According to PBE+D3(BJ), W2MoS5Se (Cm) has a lattice constant a of 12.32 Å, a lattice constant b of 3.178 Å, a lattice constant c of 9.544 Å, a density of 7.309 g/cm³, a mean distance to the nearest neighbour of 2.415 Å and a β of the conventional cell of 121.2 °.
Experiment gives LaCu2Ge2 (I4/mmm) a = 4.265, c = 10.17 Å (CeAl2Ga2 type). At the DFT-PBE level, LaCu2Ge2 (lanthanum copper germanide) (I4/mmm) shows a lattice constant a of 4.245 Å, a lattice constant c of 10.27 Å, a density of 7.379 g/cm³, a mean distance to the nearest neighbour of 2.639 Å and a shortest distance between two atoms of 2.483 Å.
According to DFT-PBE, intermetallic TiNiCuZn (P4mm) has a lattice constant a of 3.050 Å and a lattice constant c of 5.811 Å.
When GaTe (C2/m) is measured, a = 17.404, b = 4.077, c = 10.456 Å (on the paper's own axes) and the density is 5.44 g/cm³ (monoclinic). According to r2SCAN+D3(BJ), monoclinic GaTe (C2/m) has a lattice constant a of 17.57 Å, a lattice constant b of 4.088 Å, a lattice constant c of 10.53 Å, a density of 5.387 g/cm³, a mean distance to the nearest neighbour of 2.540 Å and a β of the conventional cell of 105.2 °.
Experiment gives Ag5SbS4 (Cmc21) a = 7.833, b = 12.458, c = 8.527 Å (single crystal, 293 K, single-crystal X-ray diffraction, on the paper's own axes) and a density of 6.25 g/cm³ (stephanite, specific gravity of mineral). At the DFT (r2SCAN) level, stephanite (Ag5SbS4) shows a lattice constant a of 7.790 Å, a lattice constant b of 12.39 Å, a lattice constant c of 8.807 Å, a density of 6.168 g/cm³, a mean distance to the nearest neighbour of 2.487 Å and a mean distance from Sb to its 3 nearest neighbours of 2.460 Å.
According to DFT-PBEsol, VTaC2 (P4/mmm) has a lattice constant a of 3.051 Å and a lattice constant c of 4.297 Å.
According to DFT-PBEsol, Hg2SeTe (P3m1) has a lattice constant a of 4.476 Å and a lattice constant c of 7.338 Å.
According to DFT-PBEsol, Mg on the Sc site (Mg_{Sc}) (site 1 of 2) in YSc2InN4 (yttrium scandium indium nitride) (R3m) (12.5% Mg doping, -2.4% biaxial strain in the (0001) plane) has a lattice constant a of 3.203 Å, a lattice constant c of 31.98 Å, a mean distance from the doped site to its 6 nearest neighbours of 2.266 Å and a change in volume per atom of -0.061 %.